Formula, Space group, measured, Functional, Result
rhombohedral MoSiC2, "R3m, No. 160", -, PET-OMat-S (machine-learned potential), Hill-averaged shear modulus GH 66.31 GPa; VRH-averaged elastic modulus E 179.3 GPa; c11 291.6 GPa; c12 133.3 GPa; c13 147.6 GPa; c33 399.2 GPa
cubic niobium phosphide, "Fm-3m, No. 225", -, PBE, Hill-averaged shear modulus GH 84.41 GPa; VRH-averaged elastic modulus E 217.2 GPa; c11 406.7 GPa; c12 50.96 GPa; c44 48.59 GPa
orthorhombic titanium niobium sulfide (TiNbS4), "Cmmm, No. 65", -, MACE-MPA-0 (machine-learned potential), Hill-averaged shear modulus GH 37.77 GPa; VRH-averaged elastic modulus E 97.69 GPa; ν_VRH 0.293; longitudinal acoustic velocity (polycrystalline average) 5.902 km/s; shear sound speed (polycrystalline) 3.192 km/s; θD from elastic constants 390.2 K
rhombohedral indium gallium arsenide (InGa4As5), "R3m, No. 160", -, PET-OMat-S (machine-learned potential), Hill-averaged shear modulus GH 33.29 GPa; VRH-averaged elastic modulus E 83.32 GPa; c11 104.5 GPa; c12 33.15 GPa; c13 27.76 GPa; c33 116.4 GPa
MgCoTi4O8, F-43m, -, MACE-MPA-0 (machine-learned potential), Hill-averaged shear modulus GH 47.16 GPa; VRH-averaged elastic modulus E 130.2 GPa; c11 236.3 GPa; c12 153.0 GPa; c44 51.21 GPa; ν_VRH 0.380
Ru3Ni2, P4/mmm, -, SevenNet-0 (machine-learned potential), Hill-averaged shear modulus GH 41.69 GPa; VRH-averaged elastic modulus E 118.5 GPa; c11 332.1 GPa; c12 219.0 GPa; c13 215.8 GPa; c33 297.9 GPa
tetragonal barium orthotitanate, "I4/mmm, No. 139", -, PBEsol, Hill-averaged shear modulus GH 59.53 GPa; VRH-averaged elastic modulus E 152.6 GPa; c11 216.3 GPa; c12 78.07 GPa; c13 69.34 GPa
Co, Fm-3m, "Young's modulus 199.7 GPa (β (fcc), 298 K), C11 225 GPa (298 K), C12 160 GPa (298 K), C44 92 GPa (298 K), Poisson's ratio 0.337 (β (fcc), 298 K); Co (P63/mmc): shear modulus 75 GPa", MACE-MPA-0 (machine-learned potential), Hill-averaged shear modulus GH 105.6 GPa; VRH-averaged elastic modulus E 270.6 GPa; c11 292.9 GPa; c12 163.1 GPa; c44 146.2 GPa; ν_VRH 0.281
zinc-blende ZnSe, F-43m, "shear modulus 29 GPa (polycrystal, 298 K), Young's modulus 67 GPa (zincblende), C11 81 GPa (298 K), C12 50.2 GPa (cubic, single crystal, 298 K), C44 41.2 GPa, Poisson's ratio 0.28 (zinc blende)", PET-OMat-S (machine-learned potential), Hill-averaged shear modulus GH 27.72 GPa; VRH-averaged elastic modulus E 71.30 GPa; c11 78.84 GPa; c12 44.00 GPa; c44 37.84 GPa; ν_VRH 0.286
orthorhombic FeCoNi2 intermetallic, "Pmm2, No. 25", -, PET-OMat-S (machine-learned potential), Hill-averaged shear modulus GH 91.80 GPa; VRH-averaged elastic modulus E 233.4 GPa
cadmium telluride, -, "shear modulus 14.2 GPa, Young's modulus 36.5 GPa, C11 53.5 GPa (300 K), C12 37.4 GPa (293 K), C44 19.5 GPa", r²SCAN, Hill-averaged shear modulus GH 14.43 GPa; VRH-averaged elastic modulus E 38.74 GPa; c11 52.48 GPa; c12 35.29 GPa; c44 20.40 GPa
TiNbCAs, R3m, -, PET-OMat-S (machine-learned potential), Hill-averaged shear modulus GH 76.30 GPa; VRH-averaged elastic modulus E 200.1 GPa; c11 272.3 GPa; c12 112.3 GPa; c13 141.0 GPa; c33 254.3 GPa